Computed values

Calculations on InN in F-43m with PET-OMat-S+D3(BJ) (machine-learned potential) yield a volume of 15.8 Å³/atom. As measured, InN (P63mc) has a volume of 15.39 Å³/atom (diffraction).
Calculations on CsCl-type cadmium(II) oxide with hybrid DFT (HSE06) (remark: doubtful: it includes the strain energy of another functional's geometry) yield an energy relative to the wurtzite structure of 436.1 meV/atom.
With r2SCAN+rVV10, we obtain for tetragonal Cu₅SbTe₂ in I4/mmm a lowest optical phonon at the zone centre (negative if imaginary) of 51.17 cm⁻¹.
Calculations on antiperovskite InTi₃N (+1% (001) biaxial strain) with DFT-PBEsol yield an energy relative to the unstrained cell of 0.592 meV/atom and a mean in-plane stress, positive in tension of 1.213 GPa.
With DFT (r2SCAN), we obtain for Cs6Te2SeS in P3 (on the lattice of Fr6Te2SeS) a static dielectric constant of 8.1.
Calculations on orthorhombic intermetallic IrAl₅ in Pmmm (ε_biax = +2.4% in the (010) plane, all other strains zero) with HISS yield a calculated band gap of 0.00 eV.
With PET-OMAD-S (machine-learned potential), we obtain for tetragonal intermetallic HfTiAg in P4/nmm (remark: without LO-TO splitting) a highest zone-center phonon of 269 cm-1.
Calculations on orthorhombic Sc₃SeP₂ in Immm with PET-OMat-S (machine-learned potential) yield a formation energy of -1.61 eV/atom.
With DFT-PBEsol, we obtain for Mg5Zr3 in I4/mmm a bulk modulus of 62 GPa.
Calculations on monoclinic ZnAg₂SiS₂TeSe in Cm with r2SCAN+SOC yield a volume of 23.7 Å³/atom.
With DFT (r2SCAN), we obtain for stannite HgCu₂SiTe₄ (+1% (110) biaxial strain) an energy relative to the unstrained cell of 1.702 meV/atom and a mean in-plane stress, positive in tension of 0.971 GPa.
Calculations on trigonal B₃P₂Sb in P3m1 with evGW@r2SCAN yield a calculated band gap of 0.63 eV.
Calculations on orthorhombic Ga₂AlZn₃Y₃La₃ in Imm2 with AM05 yield a density of states within about 0.4 eV of the Fermi level of 0.785 states/eV per atom.
With DFT-PBEsol, we obtain for tetragonal Mg₄HgO₅ (magnesium mercury oxide) in I4/m (remark: without LO-TO splitting) a highest zone-center phonon of 578 cm-1.
With DFT (r2SCAN), we obtain for Ca2IrPtN2 in Pmmm a density of states within about 0.2 eV of the Fermi level of 0.273 states/eV per atom, a Drude plasma energy (mean over directions) of 5.469 eV and a resistivity times mean free path, ρλ (mean over directions) of 14.13 10⁻¹⁶ Ω m².
Calculations on orthorhombic CdCa₂Te₂S in Immm with DFT-PBEsol yield a hole mass (harmonic mean over directions) of 0.456 m_e, a shear modulus (Hill average) of 24.81 GPa, a Young's modulus (Hill average) of 63.38 GPa, a Poisson's ratio (Hill average) of 0.277 and a longitudinal speed of sound in a polycrystal of 4.072 km/s.